Calculated properties

## Na6GaAs3 (P-1)
r²SCAN shifted to the HSE06 gap results
refractive index at long wavelengths: 2.69
electronic permittivity: 7.25
refractive index at 589 nm: 3.20
birefringence at long wavelengths: 0.430
birefringence at 589 nm: 0.480
onset of direct absorption at 1 per μm: 1.38 eV

## Zn2Te2O7 (P1)
r²SCAN shifted to the HSE06 gap results
refractive index at long wavelengths: 2.01
electronic permittivity: 4.05
refractive index at 589 nm: 2.08
birefringence at long wavelengths: 0.123
birefringence at 589 nm: 0.149
Abbe number: 19

## Tl2Ca3F8 (C2/m)
r²SCAN+rVV10 shifted to the HSE06 gap results
refractive index at long wavelengths: 1.57
electronic permittivity: 2.47
refractive index at 589 nm: 1.59
birefringence at long wavelengths: 0.019
birefringence at 589 nm: 0.021
Abbe number: 39

## Rb3HgNp2O9 (P-3m1)
r²SCAN shifted to the HSE06 gap results
refractive index at long wavelengths: 2.17
electronic permittivity: 4.73
refractive index at 589 nm: 2.27
birefringence at long wavelengths: 0.013
birefringence at 589 nm: 0.018
onset of direct absorption at 1 per μm: 3.48 eV

## UTeO5 (Pbcm)
r²SCAN+rVV10 shifted to the HSE06 gap results
refractive index at long wavelengths: 2.11
electronic permittivity: 4.46
refractive index at 589 nm: 2.17
birefringence at long wavelengths: 0.110
birefringence at 589 nm: 0.128
Abbe number: 28
measured: UTeO5 (schmitterite): refractive index 2.05 (single crystal, at 589 nm, middle principal value)

## LiAtO3 (P6_3)
r²SCAN shifted to the HSE06 gap results
refractive index at long wavelengths: 2.22
electronic permittivity: 4.91
refractive index at 589 nm: 2.30
birefringence at long wavelengths: 0.153
birefringence at 589 nm: 0.171
Abbe number: 20

## NaN2HO6 (C2/c)
r²SCAN shifted to the HSE06 gap results
refractive index at long wavelengths: 1.59
electronic permittivity: 2.52
refractive index at 589 nm: 1.61
birefringence at long wavelengths: 0.316
birefringence at 589 nm: 0.336
Abbe number: 39

## In2CuLiSe4 (I-4)
r²SCAN+rVV10 shifted to the HSE06 gap results
refractive index at long wavelengths: 2.62
electronic permittivity: 6.85
refractive index at 589 nm: 2.90
birefringence at long wavelengths: 0.047
birefringence at 589 nm: 0.081
onset of direct absorption at 1 per μm: 1.58 eV

## Tl2BeSnF6 (P1)
r²SCAN shifted to the HSE06 gap results
refractive index at long wavelengths: 1.79
electronic permittivity: 3.20
refractive index at 589 nm: 1.84
birefringence at long wavelengths: 0.069
birefringence at 589 nm: 0.083
Abbe number: 22

## Mn(SCN)2·4H2O (P21/c)
r²SCAN+rVV10 shifted to the HSE06 gap results
refractive index at long wavelengths: 1.66
electronic permittivity: 2.76
refractive index at 589 nm: 1.69
birefringence at long wavelengths: 0.268
birefringence at 589 nm: 0.290
Abbe number: 38

## SrI2·6H2O (P321)
r²SCAN+rVV10 shifted to the HSE06 gap results
refractive index at long wavelengths: 1.68
electronic permittivity: 2.82
refractive index at 589 nm: 1.71
birefringence at long wavelengths: 0.052
birefringence at 589 nm: 0.053
Abbe number: 33
measured: refractive index 1.632 (powder, at 589 nm, along c, grain immersion in white light)

## PmTeCl (P4/nmm)
r²SCAN+rVV10 shifted to the HSE06 gap results
refractive index at long wavelengths: 2.86
electronic permittivity: 8.15
refractive index at 589 nm: 3.14
birefringence at long wavelengths: 0.219
birefringence at 589 nm: 0.303
onset of direct absorption at 1 per μm: 1.35 eV

## Ru2SrBa3O9 (C2/c)
r²SCAN shifted to the HSE06 gap results
refractive index at long wavelengths: 2.19
electronic permittivity: 4.80
refractive index at 589 nm: 2.32
birefringence at long wavelengths: 0.105
birefringence at 589 nm: 0.177
Abbe number: 9.0

## CmAsO3 (P21/m)
r²SCAN shifted to the HSE06 gap results
refractive index at long wavelengths: 2.17
electronic permittivity: 4.73
refractive index at 589 nm: 2.23
birefringence at long wavelengths: 0.041
birefringence at 589 nm: 0.045
Abbe number: 28

## ZnMg2Se2S (Cmc2_1)
r²SCAN shifted to the HSE06 gap results
refractive index at long wavelengths: 2.16
electronic permittivity: 4.65
refractive index at 589 nm: 2.24
birefringence at long wavelengths: 0.018
birefringence at 589 nm: 0.022
Abbe number: 18

## orthorhombic MoRb2O4 (Pnma)
r²SCAN shifted to the HSE06 gap results
refractive index at long wavelengths: 1.73
electronic permittivity: 3.00
refractive index at 589 nm: 1.76
birefringence at long wavelengths: 0.021
birefringence at 589 nm: 0.022
Abbe number: 37